Calculated properties

- lawrencite (FeCl2) (R-3m, rhombohedral): HSEsol (remark: in its own antiferromagnetic order) magnetic moment per atom 0.00 μ_B/atom [experiment: saturation moment per atom 1.467 μB (single crystal, in a saturating field, 4.2 K, saturation magnetisation above the metamagnetic transition)]
- PrFe4P12 (Im-3): BLYP (remark: 4f moments left out) magnetic moment per atom 0.00 μ_B/atom